{"compound": "cubic cesium sodium indium chloride (Cs₂NaInCl₆)", "space_group": "#225", "method": "B3LYP", "theoretical smallest direct gap [eV]": 4.885, "experiment": "optical gap = 4.9 eV (powder, UV-vis absorption)"}
{"compound": "InI", "space_group": "Cmcm", "system": "-0.8% uniaxial strain along [010]", "method": "r2SCAN meta-GGA", "theoretical smallest direct gap [eV]": 1.591}
{"compound": "hexagonal aluminum sulfide (Al₂S₃)", "space_group": "#169", "system": "at 2 GPa", "method": "SCAN", "theoretical smallest direct gap [eV]": 3.768, "experiment": "Al2S3 (α, P61) at ambient pressure: band gap = 4.1 eV (300 K)"}
{"compound": "rhombohedral KNbO3", "space_group": "R3m", "method": "r2SCAN meta-GGA", "theoretical smallest direct gap [eV]": 3.998}
{"compound": "tetragonal barium copper oxide (BaCu₂O₂)", "space_group": "#141", "method": "SCAN", "theoretical smallest direct gap [eV]": 1.699}
{"compound": "HfSiC2", "space_group": "R3m", "method": "LDA (VWN)", "theoretical smallest direct gap [eV]": 1.177}
{"compound": "LaOBiS2", "space_group": "P4/nmm", "system": "+0.75% uniaxial strain along [110]", "method": "HSE06@PBE", "theoretical smallest direct gap [eV]": 1.276, "experiment": "unstrained LaOBiS2 (tetragonal layered, CeOBiS2 type, P4/nmm): band gap = 1.0 eV (powder, diffuse reflectance)"}
{"compound": "orthorhombic tantalum oxide (Ta₂O₅)", "space_group": "#25", "method": "HSE06@PBE", "theoretical smallest direct gap [eV]": 4.416, "experiment": "Ta2O5 (Amm2): band gap = 4.0 eV (powder, diffuse reflectance)"}
{"compound": "monoclinic indium gallium phosphide (In₅GaP₆)", "space_group": "#8", "method": "r2SCAN meta-GGA", "theoretical smallest direct gap [eV]": 0.965}
{"compound": "h-MgO", "space_group": "#194", "system": "at 16 GPa", "method": "r2SCAN meta-GGA", "theoretical smallest direct gap [eV]": 4.617, "experiment": "MgO (magnesia, Fm-3m) at ambient pressure: band gap = 7.8 eV"}
{"compound": "tetragonal hafnium zirconium oxide (Hf₃ZrO₈)", "space_group": "#115", "method": "HSE06@PBE", "theoretical smallest direct gap [eV]": 6.425}
{"compound": "rhombohedral strontium aluminum hafnium oxide (SrAl₂HfO₆)", "space_group": "#155", "method": "r2SCAN meta-GGA", "theoretical smallest direct gap [eV]": 4.376}